Formula; Space group; System; Method; Remark; Result; experimental value
HfPdCu; I4mm; (110) surface, 9.5 Å film; DFT (r2SCAN); -; work function φ 4.33 eV; -
1T-palladium diselenide; -; (11-20)-oriented surface, 5.6 Å film; hybrid DFT (HSE06); -; work function φ 5.56 eV; PdSe2 (puckered pentagonal layered, Pbca): work function 4.88 eV (film, 20 layers, Kelvin probe force microscopy)
Pd2CuAs; Fm-3m, #225; -; BEEF-vdW; -; density of states within about 0.4 eV of the Fermi energy 0.433 states/eV per atom; -
Zn7S3Se4; R3m, #160; substitutional bismuth impurity at the selenium site (site 2 of 4), 1 in 12; sX-LDA; doubtful: a missing or small moment may come from starting with too little spin, or none; "computed largest gap near EF 1.049 eV; total spin moment ms of the cell 0.000 μ_B; largest local magnetic moment (spin contribution) 0.000 μ_B"; -
Bi6MoO12; R-3, #148; -; hybrid DFT (HSE06); -; "computed largest gap near EF 2.873 eV; computed electronic gap between occupied and empty levels 2.873 eV"; -
Ba2Ag2S2Se; C2/m, #12; -; DFT (r2SCAN); -; me* 0.31 mₑ; -
Y5Ni2Sn; Fmmm, #69; neutral yttrium vacancy (14-fold site), 32-atom cell; DFT-LDA; -; density of states within about 0.4 eV of the Fermi energy 1.082 states/eV per atom; -
HfTaCN; P3m1, #156; (11-20)-oriented surface, 4.6 Å film; PET-MAD-S 1.6 (machine-learned potential); -; surface energy per unit area 3.27 J/m²; -
Pd2NiTe6; P-31m; (10-10) surface, 11.9 Å film; DFT (PBEsol); -; work function φ 4.72 eV; -
Sr2Rh2Ga3; C2/m; Pd substituting for Rh, 1 in 8; DFT (r2SCAN); doubtful: the cells may differ in a second way, such as a distortion that only some of them made, so their differences needn't come from the stated change; density of states within about 0.4 eV of the Fermi energy 0.391 states/eV per atom; -
RbLaMo2O8; P4/nnc, #126; neutral molybdenum vacancy, 24-atom cell; HLE17; -; "total spin moment ms of the cell 2 μ_B; largest local magnetic moment (spin contribution) 0.457 μ_B"; -
MgBeGe2P4; C2, #5; -; DFT (PBEsol); -; computed band gap 1.06 eV; -
CaLaCo4; F-43m; neutral Ca-on-La antisite, 24-atom cell; r2SCAN-L; -; "density of states within about 0.4 eV of the Fermi energy 1.036 states/eV per atom; spin polarisation in the vicinity of the Fermi level -60.81 %; total spin moment ms of the cell 18.67 μ_B; largest local magnetic moment (spin contribution) 1.475 μ_B"; -
SrCuO2; Cmcm, #63; substitutional yttrium impurity at the strontium site, 1 in 8; DFT (PBEsol); -; density of states within about 0.4 eV of the Fermi energy 0.224 states/eV per atom; -
Ta2Ti3NbMo10; Amm2, #38; -; MACE-MPA-0 (machine-learned potential); -; atomic volume 16.2 Å^3/atom; -
Nb3Ru4In; R-3m, #166; substitutional vanadium impurity at the niobium site (8-fold site), 1 in 12; DFT (PBEsol); -; "density of states within about 0.4 eV of the Fermi energy 0.978 states/eV per atom; spin polarisation in the vicinity of the Fermi level 5.92 %; total spin moment ms of the cell 1.499 μ_B; largest local magnetic moment (spin contribution) 0.973 μ_B"; -